Simulation summary

## Y2BiSbO7 [Imma]
DFT (PBE) results
V/N: 14 Å^3/atom

## cubic perovskite calcium zirconium oxide
DFT (PBEsol) results
V/N: 14 Å^3/atom
measured: volume 12.99 Å³/atom (diffraction)

## tetragonal ordered In$_{0.8}$Ga$_{0.2}$P$_{0.2}$As$_{0.8}$ [I-4m2, tetragonal]
AM05 results
V/N: 27 Å^3/atom

## orthorhombic Ta$_{2}$HfGe$_{6}$ [C222, orthorhombic]
SevenNet-l3i5 (machine-learned potential) results
V/N: 17 Å^3/atom

## orthorhombic CoMnB [Fmmm, orthorhombic]
PET-OMat-S (machine-learned potential) results
V/N: 9 Å^3/atom

## hcp Cu [P63/mmc]
DFT (PBE) results
V/N: 12 Å^3/atom
measured: Cu (Fm-3m): volume 11.49 Å³/atom (180 K, diffraction)

## Pb3Sn3S3TeSe2 [Cm]
SevenNet-0 (machine-learned potential) results
V/N: 29 Å^3/atom

## tetragonal TiZrHfGeO$_{8}$ [I-4, tetragonal]
MACE-MPA-0+D3(BJ) (machine-learned potential) results
V/N: 11 Å^3/atom

## Cs3Bi [Fm-3m]
PET-OMAD-S+D3(BJ) (machine-learned potential) results
V/N: 44 Å^3/atom

## orthorhombic barium plumbate (BaPbO$_{3}$) [Imma, orthorhombic]
DFT (PBE) results
V/N: 16 Å^3/atom
measured: volume 15.44 Å³/atom (diffraction)

## monoclinic ordered Mg$_{2.5}$Zn$_{0.5}$Ga$_{0.5}$Al$_{1.5}$O$_{6}$ [Cm, monoclinic]
DFT (PBE) results
V/N: 11 Å^3/atom

## antifluorite potassium selenide
PET-OMat-S+D3(BJ) (machine-learned potential) results
V/N: 37 Å^3/atom
measured: volume 37.69 Å³/atom (diffraction)

## monoclinic WTi$_{2}$Si$_{5}$Ge [C2, monoclinic]
PET-OMAD-S (machine-learned potential) results
V/N: 14 Å^3/atom

## GeO [P4/nmm]
r2SCAN+rVV10 results
V/N: 14 Å^3/atom

## tetragonal stannic oxide (SnO$_{2}$) [I4/m, tetragonal]
DFT (PBEsol) results
V/N: 15 Å^3/atom
measured: SnO2 (P42/mnm): volume 11.91 Å³/atom (diffraction)

## cubic GaFe [Pm-3m, cubic]
PET-OMat-S (machine-learned potential) results
V/N: 12 Å^3/atom
measured: GaFe (R-3m): volume 13.33 Å³/atom (diffraction)

## MnFeCo [P3m1]
DFT (PBEsol) results
V/N: 10 Å^3/atom

## tetragonal ordered K$_{0.5}$Li$_{0.5}$BiAlTaO$_{6}$ [I4mm, tetragonal]
DFT (PBE) results
V/N: 12 Å^3/atom

## cubic SnMg$_{3}$ [Pm-3m, cubic]
DFT (PBEsol) results
V/N: 22 Å^3/atom

## rock-salt calcium selenide [Fm-3m, cubic]
DFT-LDA results
V/N: 25 Å^3/atom

## KSbO3 [R-3]
DFT (PBE) results
V/N: 16 Å^3/atom
measured: volume 15.11 Å³/atom (diffraction)

## monoclinic In$_{6}$P$_{2}$As$_{3}$Sb [Cm, monoclinic]
PET-MAD-S 1.6 (machine-learned potential) results
V/N: 28 Å^3/atom

## Zr3SnC4 [P-43m]
DFT (PBE) results
V/N: 17 Å^3/atom

## tetragonal LuSi$_{2}$TaO$_{8}$ [I-4m2, tetragonal]
DFT (PBEsol) results
V/N: 11 Å^3/atom